First-principles data

* CdS₄Tm₂ (Fd-3m, cubic), r²SCAN-relaxed geometry: B3LYP (remark: 4f levels left out) calculated lowest direct bandgap 2.50 eV; vs lab value: band gap = 2.4 eV (spinel)
* BaNd₂O₅Zn (I4/mcm, tetragonal): B3LYP electronic part of the relative permittivity (ε_el) 4.10
* C15 Al₂Gd: HSE06+D3 isotropic shear modulus 78.4 GPa, orientation-averaged Young's modulus 182 GPa, isotropic transverse contraction ratio 0.163, single-crystal elastic constant C11 201 GPa, single-crystal elastic constant C12 34.8 GPa, single-crystal elastic constant C13 34.8 GPa; vs lab value: C11 = 161 GPa, C12 = 34.92 GPa (4 K, measured elastic constants)
* FeSiO3 (Pbca): HSE06 single-crystal elastic constant C33 121 GPa, single-crystal elastic constant C44 46.5 GPa, single-crystal elastic constant C66 56.2 GPa
* lithium iron(II) phosphate (Pnma, orthorhombic): B3LYP calculated lowest direct bandgap 4.12 eV
* rock-salt europous oxide: GGA-PBEsol local spin moment on Eu 6.50 μB; vs lab value: ordered moment = 6.9 μB (rock salt, for Eu)
* strontium magnesium tetrafluoride (P2₁, monoclinic): revPBE formation energy from the elements -3.6 eV per atom
* CsTe₃TmZn (Cmcm, orthorhombic): BEEF-vdW lattice parameter a 4.438 angstrom, unit cell dimension b 17.385 angstrom, c-axis length 11.716 angstrom; vs lab value: a = 4.347, b = 16.712, c = 11.516 Å (153 K, diffraction, on the paper's own axes)
* CeSn₃ (Pm-3m, cubic): r²SCANh formation energy from the elements -0.6 eV per atom; vs lab value: formation enthalpy = -49.08 kcal/mol (AuCu3 type, 298 K, DTA)
* C15 TaV₂ (Fd-3m, cubic): PET-MAD, Reuss's bound at 300 K, on a structure that the potential relaxed and DFT didn't compression modulus 169 GPa; vs lab value: bulk modulus = 200 GPa (C15, at low temperatures)
* ScCl3 (R-3): GGA-PBEsol cell volume per atom 28 Å^3/atom; vs lab value: volume = 26.11 Å³/atom (293 K, diffraction)
* InNaSe₂ (R-3m, rhombohedral): GGA-PBEsol cell volume per atom 24 Å^3/atom; vs lab value: volume = 23.79 Å³/atom (diffraction)
* pyrochlore LHO: r²SCANh (remark: the highest polar mode's) TO phonon wavenumber at the Brillouin zone centre 502 1/cm
* chalcopyrite CuGaSe2 (I-42d): PBE+D3 lattice parameter a 5.595 angstrom, c-axis length 11.104 angstrom; vs lab value: a = 5.618 Å
* Sn2P2S6 (Pc): HSE06 (remark: it relaxed far from the starting structure) lattice parameter a 6.595 angstrom, unit cell dimension b 7.702 angstrom, c-axis length 12.030 angstrom, ∠(a, c) 124.13 deg; vs lab value: a = 6.529, b = 7.485, c = 11.317 Å (on the paper's own axes)
* rock-salt VO (Fm-3m): revPBE calculated lowest direct bandgap 0.97 eV